{"compound": "InAl3Sb2P2", "space_group": "P3m1", "method": "PET-OMat-S (machine-learned potential)", "remark": "without LO-TO splitting", "highest Γ-point phonon frequency [cm^-1]": 416}
{"compound": "tetragonal LuGe2NbO8", "space_group": "I-4", "method": "DFT-PBEsol", "remark": "without LO-TO splitting", "highest Γ-point phonon frequency [cm^-1]": 765}
{"compound": "orthorhombic Y2O3 (yttria)", "space_group": "Pbcn", "method": "DFT-PBEsol", "remark": "without LO-TO splitting", "highest Γ-point phonon frequency [cm^-1]": 565, "lab value": "Y2O3 (Ia-3): highest zone-centre phonon 592 cm⁻¹ (powder, Raman)"}
{"compound": "rhombohedral La2Ge2Se", "space_group": "R-3m", "system": "+1.5% [0001]/[11-20] shear strain", "method": "DFT-PBEsol", "remark": "without LO-TO splitting", "highest Γ-point phonon frequency [cm^-1]": 203}